Crystal, Space group, System, Theory, Remark, Result, lab value
AuRb, "Pm3̄m, no. 221", "(001) biaxial strain, ε = -1.5%", DFT-PBEsol, -, strain energy Es 1.092 meV atom⁻¹; average in-plane stress (tensile positive) -0.346 GPa, -
V2TaNbSe8, C2/m, -, DFT-PBEsol, -, ΔEf -0.62 eV/atom, -
GaIn₂P₂As, "Imm2, no. 44", -, DFT-PBEsol, -, lowest Γ-point phonon frequency excluding acoustic modes (imaginary reported as negative) 65.37 1/cm, -
TiS₂, "P3̄m1, no. 164", "(0001) biaxial strain, ε = +1%", r2SCAN+rVV10, -, strain energy Es 1.840 meV atom⁻¹; average in-plane stress (tensile positive) 1.775 GPa, -
InSc₄N₅, "R3̄m, no. 166", -, PW91, -, electron effective mass 0.38 m_0, -
wurtzite GaAs, "P6₃mc, no. 186", "(0001) biaxial strain, ε = -2.4%", PET-OMat-S+D3(BJ) (machine-learned potential), without LO-TO splitting, highest Γ-point phonon frequency 277 1/cm, "GaAs (P63mc): highest zone-centre phonon = 267 cm⁻¹ (nanostructure, Raman scattering at room temperature)"
Sr3TiMoO7, I4mm, +1% biaxial strain in the (100) plane, DFT-PBE, -, calculated bandgap energy 0.00 eV, -
ZnHgMgTe₃, "P3m1, no. 156", "(0001) biaxial strain, ε = -3%", DFT (LDA), -, calculated bandgap energy 0.45 eV, -
Al₄PAs₃, "Pc, no. 7", -, MACE-MPA-0 (machine-learned potential), -, polycrystalline shear modulus in the Voigt-Reuss-Hill approximation 37.35 GPa; polycrystalline Young's modulus (Hill) 98.12 GPa; Voigt-Reuss-Hill Poisson ratio ν_VRH 0.314; empirically estimated Vickers hardness 5.640 GPa; vL (polycrystal) 6.426 km/s; transverse wave speed cT in a polycrystalline solid 3.349 km/s, -
PdZrSi₂, "Pmn2₁, no. 31", -1% strain applied along the [001] axis, DFT-PBE, -, average DOS within approximately ±0.2 eV of the Fermi level 0.269 states/eV per atom, -
Sr3Hf2TaO9, P4/mmm, -, MACE-MPA-0 (machine-learned potential), -, elastic stiffness coefficient c44 68.51 GPa; Voigt-Reuss-Hill Poisson ratio ν_VRH 0.274; vL (polycrystal) 6.160 km/s; transverse wave speed cT in a polycrystalline solid 3.435 km/s; elastic Debye temperature θD 473.2 K, -
AlGaCu₂O₄, "P2/m, no. 10", in the Cu₂InAlO₄ lattice, DFT-PBE, -, calculated bandgap energy 0.85 eV, "unstrained CuAl0.5Ga0.5O2 (alloy, R-3m): band gap = 2.84 eV (optical absorption)"
Zn6S2Se3Te, Cm, -3.6% uniaxial strain along [010], DFT-PBEsol, -, electron effective mass 0.11 m_0, -
Li2TaNbO6, R-3, -, DFT-PBE, -, calculated bandgap energy 2.87 eV, -
Te, "Cmmm, no. 65", -, DFT (LDA), -, elastic Debye temperature θD 124.8 K, "Te (P3221): Debye temperature = 152 K (calorimetric, handbook value)"
Au₄CeSi₂, "Cmmm, no. 65", "(100) biaxial strain, ε = +1.5%", DFT-PBE, -, magnetization M 0.11 μB per atom, -
Al₇InP₅As₃, "Cm, no. 8", -, DFT-PBE, -, calculated bandgap energy 1.48 eV, -
FeSe, -, ultrathin sheet, DFT-r2SCAN, doubtful, work function φ 4.52 eV, -
PbSnTe2, R-3m, -, DFT (LDA), -, bulk modulus B0 49 GPa, -
Cu₃LiO₂, "R3̄m, no. 166", 2.5 GPa, PBE+D3(BJ), -, mean atomic volume 12.2 A^3/atom, -
PdBi, "P2₁/c, no. 14", -, revPBE, doubtful: it includes the strain energy of another functional's geometry, ΔEf -0.27 eV/atom, -
InAl2N3, Cm, -, DFT-PBEsol, -, ΔEf -0.95 eV/atom, -
CuSnO₂, "P4mm, no. 99", -, LDA (VWN), -, average DOS within approximately ±0.2 eV of the Fermi level 0.409 states/eV per atom; Fermi velocity averaged over the Fermi surface 3.376 10⁵ m/s, -
Zn₃CdS₄, "Cm, no. 8", 12 GPa, PBE+D3(BJ), -, hole effective mass mh* harmonically averaged over directions 0.456 m_0, -